When La2Ti2O7 in Cmc21 is calculated with r2SCAN+rVV10, the volume per atom is 12.5 Å³ per atom. Experimentally, La2Ti2O7 (P21) has a volume of 12.65 Å³/atom (diffraction).